Computed values

| compound | space group | theory | remark | result | observed |
|---|---|---|---|---|---|
| Na2MnVO4 | Pc | DFT (r2SCAN) | - | largest atom-resolved magnetic moment 3.86 Bohr magnetons; saturation magnetization 0.42 T; energy of the lowest non-ferromagnetic order relative to the ferromagnetic state -27 meV per magnetic atom | - |
| FePd | P4/nmm, no. 129 | DFT (r2SCAN) | - | density 9.82 g/cm^3; formation energy ΔE_cp relative to the most competing phases 4 meV atom⁻¹; atomization energy per atom 4.50 eV atom⁻¹; DOS at E_F 0.61 per eV per atom | - |
| NiAuSb2 | P-3m1, no. 164 | DFT (r2SCAN) | - | ΔE_f -0.1 eV atom⁻¹ | - |
| MnV2O3(OH)3 | P1 | r2SCAN+U+rVV10 | the magnetic order is undecided | magnetic moment per atom 0.7 μB/atom | - |
| NaTlI2 | I4/mcm, no. 140 | hybrid DFT (HSE06) | - | calculated electronic band gap 2.4 eV | - |
| Cs2CeCl6 | P-3m1 | hybrid DFT (HSE06) | - | calculated smallest direct gap 3.21 eV | - |
| Na2LiPO4 | Pna2_1, no. 33 | DFT (r2SCAN) | - | ΔE_f -2.4 eV atom⁻¹ | - |
| Re2CoOs4Ir | Amm2 | DFT (r2SCAN) | - | G-modulus 237.7 GPa; Young's modulus of elasticity 596 GPa | - |
| In2Nb3Tc3Te6 | P-6, no. 174 | hybrid DFT (HSE06) | - | calculated smallest direct gap 0.90 eV; calculated band gap including spin-orbit coupling 0.69 eV | - |
| delta-WC | - | r2SCAN+rVV10 | - | ΔE_f -0.2 eV atom⁻¹ | formation enthalpy -0.212 eV/atom (298 K) |
| Zr4NiIr | I422, no. 97 | DFT (r2SCAN) | - | ΔE_f -0.5 eV atom⁻¹ | - |
| CrMn | Pm-3m, no. 221 | DFT (r2SCAN) | - | magnetic moment per atom 0.4 μB/atom | - |
| BaFeO(BO3) | P-6, no. 174 | DFT (r2SCAN) | - | largest atom-resolved magnetic moment 3.77 Bohr magnetons; saturation magnetization 0.00 T; energy of the lowest non-ferromagnetic order relative to the ferromagnetic state -140.8 meV per magnetic atom | - |
| CuI2Cl4 | Iba2, no. 45 | r2SCAN+rVV10 | - | ΔE_f -0.4 eV atom⁻¹ | - |
| RbCdAs | P4/nmm, no. 129 | DFT-PBE | - | density 4.93 g/cm^3; formation energy ΔE_cp relative to the most competing phases -67 meV atom⁻¹; atomization energy per atom 1.90 eV atom⁻¹ | - |
| Ba2SbH | P4/nmm | hybrid DFT (HSE06) | - | calculated smallest direct gap 1.19 eV | - |
| Rb2PtI6 | P4/mnc, no. 128 | r2SCAN+rVV10 | - | V/N 39 Å^3/atom | Rb2PtI6 (Fm-3m): volume 39.20 Å³/atom (diffraction) |
| Zr6CuSn | Fm-3m, no. 225 | DFT (r2SCAN) | - | G-modulus 52 GPa; Young's modulus of elasticity 135 GPa | - |
| SiH3Cl | Cmc2_1, no. 36 | r2SCAN+rVV10 | - | magnetic moment per atom 0.0 μB/atom | - |
| SrTi(BO3)2 | P-31c, no. 163 | DFT (r2SCAN) | - | K_0 120 GPa | - |
| RhH | Fm-3m, no. 225 | DFT (r2SCAN) | - | magnetic moment per atom 0.4 μB/atom | - |
| CsK2Ag3Sb2 | R-3m, no. 166 | DFT (r2SCAN) | - | ΔE_f -0.4 eV atom⁻¹ | - |
| LiYBi2 | P4/nmm, no. 129 | DFT (r2SCAN) | - | magnetic moment per atom 0.0 μB/atom | - |
| AuInCl4 | C2/c | DFT (r2SCAN) | - | ΔE_f -1.0 eV atom⁻¹ | - |
| RbRa2SbBr2 | P63/mmc | r2SCAN+rVV10 | - | calculated smallest direct gap 0.96 eV | - |
| CdGaAlS4 | I-4, no. 82 | HSEsol | - | calculated electronic band gap 3.7 eV | - |
| alpha-NaVO3 | - | hybrid DFT (HSE06) | - | calculated smallest direct gap 4.88 eV | band gap 3.1 eV (powder, 295 K, diffuse reflectance) |
| Ti4H3 | P-4m2 | DFT (r2SCAN) | - | V/N 11 Å^3/atom | - |
| IrAs | F-43m, no. 216 | r2SCAN+rVV10 | - | V/N 20 Å^3/atom | - |
| NiMnO(AsO4) | C2/c | DFT (r2SCAN) | - | density 4.75 g/cm^3; atomization energy per atom 4.66 eV atom⁻¹ | - |
| CoFe3O6 | Cm, no. 8 | hybrid DFT (HSE06) | - | calculated electronic band gap 2.6 eV | - |
| Mn2F5 | C2/m, no. 12 | r2SCAN+U | - | energy of the lowest non-ferromagnetic order relative to the ferromagnetic state -8.4 meV per magnetic atom | - |